r2SCAN+D3(BJ) predicts that Ag2Ga2S3Te (space group P3m1) has a ρ_calc of 5.099 g/cm^3, a mean NN distance of 2.479 angstrom, an a of 4.149 angstrom, a c-axis lattice parameter of 12.65 angstrom and an average distance from the Ag site to its 4 nearest neighbors of 2.429 angstrom. r²SCAN gives GaIr (space group P63/mmc, hexagonal) a V/N of 15.7 Å3/atom. Experimentally, GaIr (Pm-3m) has a volume of 13.55 Å³/atom (diffraction). PET-OMat-S (machine-learned potential) gives Pd2Zr (space group Fddd, orthorhombic) a V/N of 17.3 Å3/atom. r²SCAN predicts that Ba2CaS3 (space group Immm) (on the lattice of Ba2SrS3) has a mean NN distance of 3.074 angstrom and an average distance from the Ca site to its 6 nearest neighbors of 3.052 angstrom. rev-vdW-DF2 predicts that PtSnS2Se2 (space group P-3m1, trigonal) ((0001) biaxial strain, ε∥ = +2%, ε⊥ = 0) (remark: without LO-TO splitting) has a maximum zone-center phonon frequency (no LO-TO splitting) of 297 1/cm. PET-OMAD-S (machine-learned potential) predicts that MnP-type WP (space group Pnma) (+1.5% biaxial strain in the (001) plane) (remark: without LO-TO splitting) has a maximum zone-center phonon frequency (no LO-TO splitting) of 429 1/cm. GGA-PBEsol predicts that Cs3RbAs4H4 (space group P1) (at 3 GPa) has a lowest ω_opt(Γ) (< 0 if imaginary) of 44.76 1/cm. HISS gives LiNb3O8 (space group C2/c) a calculated electronic band gap of 5.25 eV. As measured, LiNb3O8 (P21/c) has a band gap of 3.89 eV (powder, optical absorption edge). DFT-LDA predicts that VZrN (space group P3m1, trigonal) has a density of states N(E) averaged over approximately EF ± 0.2 eV of 0.620 states/eV per atom and a Fermi-surface average of vF of 2.047 10⁵ m/s. GGA-PBEsol gives ordered AlP0.25As0.5Sb0.25 (space group R3m, rhombohedral) (remark: doubtful) an orientationally averaged electronic relative permittivity εr,∞ of 10.01, a κl,avg (300 K) of 25.88 W m⁻¹ K⁻¹, a lattice contribution to the thermal conductivity normal to the c axis at room temperature of 31.27 W m⁻¹ K⁻¹, a κL,c(300 K) of 15.09 W m⁻¹ K⁻¹, an average lattice thermal conductivity of the isotopically pure crystal at room temperature of 26.08 W m⁻¹ K⁻¹ and a long-wavelength index of refraction (isotropic average) of 3.163. GGA-PBEsol gives V4C3 (space group C2/m, monoclinic) a Debye temperature from elastic wave velocities of 778.3 K. r2SCAN+D3(BJ) gives silicon tetrachloride (space group I-43m, cubic) (remark: without LO-TO splitting) a maximum zone-center phonon frequency (no LO-TO splitting) of 590 1/cm.